DFT results

Q: What does r2SCAN give for InPuOS2 in P4/nmm?
A: The atomic volume is 19.4 Å³ per atom.

Task: estimate the r2SCAN result for Li3Lu(BO3)2 in P21/c.
Answer: atomic volume 10.1 Å³ per atom

Q: What does r2SCAN give for A15 Zr3Sn in Pm-3n?
A: The atomic volume is 22.4 Å³ per atom.
Experimentally, it has a volume of 22.31 Å³/atom (diffraction).

Task: estimate the r2SCAN result for Na4GeO4 in P-1.
Answer: atomic volume 13.4 Å³ per atom

Q: What does r2SCAN give for La3PbC in Pm-3m?
A: The atomic volume is 28.8 Å³ per atom.

Task: estimate the r2SCAN result for KIO3 in R3c.
Answer: atomic volume 17.8 Å³ per atom
Experimentally, KIO3 (P1) has a volume of 17.76 Å³/atom (diffraction).

Q: What does r2SCAN give for Fe2ZnAl in Cmmm?
A: The atomic volume is 12.7 Å³ per atom.

Task: estimate the r2SCAN+rVV10 result for TlLaCdBr6 in P-31c.
Answer: atomic volume 36.1 Å³ per atom

Task: estimate the r2SCAN result for Hf2Ti4C3S3 in C2/c.
Answer: atomic volume 13.3 Å³ per atom

Task: estimate the r2SCAN+rVV10 result for Rb5O2I in Cmcm.
Answer: atomic volume 33.2 Å³ per atom

Task: estimate the r2SCAN result for La4TiN5 in I4.
Answer: atomic volume 16.8 Å³ per atom

Q: What does r2SCAN give for BaCa2Ag2 in I4/mmm?
A: The atomic volume is 33.5 Å³ per atom.

Task: estimate the r2SCAN result for Ba3Pd2Sn3 in Cmcm.
Answer: atomic volume 31.3 Å³ per atom

Q: What does r2SCAN give for Y2MgPd2 in Immm?
A: The atomic volume is 21.9 Å³ per atom.

Q: What does r2SCAN+rVV10 give for Na3PuCl8 in P2?
A: The atomic volume is 28.1 Å³ per atom.

Task: estimate the r2SCAN+rVV10 result for C10H7CuN7O in P-1.
Answer: atomic volume 10.5 Å³ per atom

Q: What does r2SCAN+rVV10 give for MgPu2Cl6 in C2/m?
A: The atomic volume is 26.2 Å³ per atom.

Task: estimate the r2SCAN+rVV10 result for Cs2PbSn2S4 in C2/m.
Answer: atomic volume 31.1 Å³ per atom

Task: estimate the r2SCAN result for MgMnRu2C in P4/mmm.
Answer: atomic volume 13.0 Å³ per atom

Task: estimate the r2SCAN result for MgCo4B4 in Cmme.
Answer: atomic volume 9.5 Å³ per atom

Q: What does r2SCAN give for Y3PdPt in P-1?
A: The atomic volume is 25.7 Å³ per atom.

Q: What does r2SCAN+rVV10 give for RbPtUSe3 in Cmcm?
A: The atomic volume is 26.7 Å³ per atom.

Task: estimate the r2SCAN+rVV10 result for ordered Ca3Sb1.5As0.5 in P21/c.
Answer: atomic volume 33.3 Å³ per atom

Q: What does r2SCAN give for Sc2ZrRu in Imm2?
A: The atomic volume is 20.4 Å³ per atom.

Q: What does r2SCAN give for LaSc2Zr in P4/mmm?
A: The atomic volume is 27.2 Å³ per atom.

Q: What does r2SCAN give for BaRh3As2 in C2/m?
A: The atomic volume is 19.9 Å³ per atom.

Q: What does r2SCAN+U give for Ba2FeTiO6 in P3m1?
A: The atomic volume is 13.1 Å³ per atom.

Task: estimate the r2SCAN result for ZrNiRh2 in P4/mmm.
Answer: atomic volume 14.5 Å³ per atom

Task: estimate the r2SCAN result for Ta2VMo in P4/mmm.
Answer: atomic volume 16.4 Å³ per atom

Q: What does r2SCAN give for Ba2LaRhO6 in Fm-3m?
A: The atomic volume is 15.7 Å³ per atom.

Task: estimate the r2SCAN+rVV10 result for FrLiI2 in P4/nmm.
Answer: atomic volume 41.5 Å³ per atom

Q: What does r2SCAN+U give for SrZnMnF6 in P312?
A: The atomic volume is 14.7 Å³ per atom.